Simulation summary

Ti4CN3(010) (space group P2/c), 12.0 Å film by GGA-PBEsol -> theoretical E_gap 0.00 eV
Sb2Se2S (space group Cm) by HSE06+D3 -> theoretical E_gap 0.82 eV [expt.: Sb2Se2S (alloy, Pnma): band gap 1.25 eV (nanostructure, optical absorption)]